Simulation summary

[vdW-DF-cx] 1T-HfS2 (P-3m1, No. 164): volume = 21.8 A^3/atom
[PBEsol] zincblende GaN: ε_s = 10.5; vs experiment: static permittivity = 9.3 (zincblende)
[rev-vdW-DF2] trigonal BP (P3m1, No. 156): cell parameter a = 3.210 Å, c-axis length = 7.142 Å
[r2SCAN] alpha-quartz SiO2 (P3221), (0001) surface, 16.3 Å film: calculated E_g^dir = 4.613 eV; vs experiment: bulk SiO2 (P42/mnm): optical gap = 8.75 eV (single crystal, 290 K, optical absorption threshold)
[PBEsol] rhombohedral Ni4AuCuSn2 (R-3m, No. 166): N(E) within ~0.4 eV of E_F = 0.506 states/eV per atom
[PBEsol] monoclinic WMo5 (P2/m, No. 10), (1 0 0) facet, 10.8-Å-thick slab: N(E) within ~0.2 eV of E_F = 0.616 states/eV per atom
[LDA] tetragonal CaMn2Ge2 (I4/mmm, No. 139), (1 0 0) facet, 3.9-Å-thick slab: workfunction = 3.87 eV
[PBE] tetragonal Mg2SnZnO4 (I4mm, No. 107), (1 1 0) facet, 4.3-Å-thick slab (remark: doubtful: it includes the strain energy of another functional's geometry): E_surf = 0.47 J/m^2
[HSE06] orthorhombic LaGaO3 (Imma, No. 74): calculated largest E_g near the Fermi energy = 5.244 eV, calculated E_LUMO − E_HOMO = 5.244 eV; vs experiment: LaGaO3 (Pnma): band gap = 4.4 eV
[PET-MAD-S 1.6 (machine-learned potential)] trigonal SnSi5Ge6 (P31m, No. 157), antimony-for-germanium substitution (SbGe) (site 3 of 3), 1 in every 18 substituted: substitution energy E_sub = 0.54 eV
[PBEsol] WMo2C3 (P-6m2), (11-20) surface, 8.6 Å film: N(E) within ~0.2 eV of E_F = 0.413 states/eV per atom
[rSCAN] trigonal NiCo2SiGe (P3m1, No. 156), (11-20) facet, 3.8-Å-thick slab (remark: doubtful: it includes the strain energy of another functional's geometry): E_surf = 1.77 J/m^2
[r2SCAN] trigonal In5GaN6 (P31m, No. 157), mercury-for-indium substitution (HgIn) (site 2 of 2), 1 in every 15 substituted (remark: doubtful: the moment doesn't fit the electron count, so bands are partly filled on this k-mesh): calculated E_LUMO − E_HOMO = 0.000 eV
[MACE-MPA-0 (machine-learned potential)] Zn4TeSe3 (P-43m): Hill-averaged shear modulus G_H = 23.65 GPa, Hill Young's modulus E_H = 61.72 GPa, frequency of the highest optical mode at Γ in the computed cell = 186.2 cm⁻¹, formation energy referenced to the F-43m phases of ZnTe and ZnSe = 25.78 meV per atom, ν_H = 0.305, longitudinal sound speed in the polycrystalline material = 4.047 km s⁻¹
[PBEsol+D3(BJ)] tetragonal ordered MgSe0.25Te0.75 (P-4m2, No. 115), phosphorus-for-selenium substitution (PSe), 1 in every 4 substituted: total magnetic moment per cell = 1 μ_B, largest atomic spin magnetic moment = 0.540 μ_B
[HSE06] GaPO4 (I-4), (100) surface, 9.9 Å film: calculated E_g^dir = 5.105 eV; vs experiment: bulk GaPO4 (P3121): band gap = 7.1 eV
[HSE06@PBE] chalcopyrite BeSiAs2, (1 1 0) facet, 7.5-Å-thick slab: calculated bandgap = 1.16 eV
[PBE] trigonal CdZrCSe (P3m1, No. 156), (11-20) facet, 8.0-Å-thick slab: valence band maximum below the vacuum level = 4.61 eV
[LDA] hexagonal Au3Ag3Sn2 (P-6m2, No. 187), bismuth-for-tin substitution (BiSn) (site 1 of 2), 25% Bi doping (remark: doubtful): N(E) within ~0.4 eV of E_F = 0.279 states/eV per atom
[PBEsol] willemite-II Si3N4, bismuth-for-silicon substitution (BiSi), 1 in every 12 substituted: cell parameter a = 6.588 Å, ⟨d_NN⟩ (dopant site, 4-fold coordination) = 2.166 Å, relative change in volume per atom = 6.199 %
[rev-vdW-DF2] rhombohedral MgGeTi2O6 (R3, No. 146): effective mass of electrons = 2.60 m_0
[PBEsol] PtNiAl3, (11-20)-oriented film, approx. thickness 8 Å, Ru instead of the outermost Al: net magnetization = 0.00 μB/atom
[PBEsol] rhombohedral CdAl4 (R-3m, No. 166), (10-11) facet, 5.0-Å-thick slab: workfunction = 4.07 eV
[PET-OMat-S (machine-learned potential)] Sn5SeTe4 (R-3m): elastic modulus C44 = 37.17 GPa
[r2SCAN] hexagonal Mn3Pt (P63/mmc, No. 194), (0001) facet, 7.9-Å-thick slab (remark: doubtful): workfunction = 5.31 eV
[PBE] MgZn2S2Se (P3m1), I substituting for Se, under +1.5% of biaxial strain in the (0001) plane (on the ordered crystal's own axes), 1 in 4: cell parameter a = 4.040 Å, c-axis length = 9.877 Å, ⟨d_NN⟩ (dopant site, 4-fold coordination) = 2.849 Å, relative change in volume per atom = 2.404 %
[PBEsol] tetragonal LuBa2Cu3O6 (P4/mmm, No. 123), (1 0 1) facet, 7.2-Å-thick slab: N(E) within ~0.2 eV of E_F = 0.449 states/eV per atom
[PBEsol] trigonal VMo3N4 (P-3m1, No. 164), neutral antisite molybdenum on the vanadium sublattice (Mo_V), periodic cell with 32 atoms: N(E) within ~0.4 eV of E_F = 0.408 states/eV per atom
[PBE] triclinic CdHgZnTe3 (P1, No. 1), arsenic-for-tellurium substitution (AsTe) (site 1 of 6), 1 in every 18 substituted (remark: doubtful: it includes the strain energy of another functional's geometry): substitution energy E_sub = 1.11 eV
[PET-OMat-S+D3(BJ) (machine-learned potential)] monoclinic ordered Sc0.75In0.25N (C2/m, No. 12), (0 1 0) facet, 8.1-Å-thick slab: E_surf = 2.86 J/m^2
[PBE] MgYTl (P-62m), (10-10) surface, 6.5 Å film: ⟨d_NN⟩ = 2.989 Å, film thickness (nucleus to nucleus) = 5.019 Å, min. internuclear distance = 2.917 Å
[r2SCAN] triclinic CsKTl2O2 (P-1, No. 2): cell parameter a = 7.195 Å, lattice parameter b = 7.408 Å, c-axis length = 7.420 Å, ρ_calc = 6.377 g/cm³, ⟨d_NN⟩ = 2.493 Å, min. internuclear distance = 2.336 Å